{"compound": "In2AlPAs2", "space_group": "Cm", "method": "vdW-DF3-opt2", "formation energy [eV per atom]": -0.30}
{"compound": "B1 Co1 Mn1", "space_group": "Fmmm", "method": "HSE06", "net magnetic moment [μB per atom]": 1.66}
{"compound": "ordered ScTe0.5Se0.5", "space_group": "P63/mmc", "method": "HSE06", "density of states within about 0.2 eV of the Fermi level [states/eV per atom]": 0.274}
{"compound": "BaMgO2", "space_group": "P4/nmm", "method": "MACE-MPA-0+D3(BJ) (machine-learned potential)", "formation energy [eV per atom]": -2.81}
{"compound": "aluminium nitride (AlN)", "space_group": "F-43m", "system": "+2.4% shear strain between [001] and [110]", "method": "PET-OMAD-S (machine-learned potential)", "energy relative to the unstrained cell [meV/atom]": 3.066, "shear stress [GPa]": 3.925}
{"compound": "Cu3AsS4", "space_group": "P-43m", "system": "-1% uniaxial strain along [110]", "method": "HSE06", "volume [Å³ per atom]": 18.3, "observed": "unstrained Cu3AsS4 (Pmn21): volume 18.27 Å³/atom (diffraction)"}
{"compound": "Hf3 S1 Se5", "space_group": "P3m1", "system": "at 2 GPa", "method": "TASK", "computed smallest direct gap [eV]": 2.046}
{"compound": "Ge2 S5 Sb1 Sc1", "space_group": "Cm", "method": "optB88-vdW", "volume [Å³ per atom]": 23.5}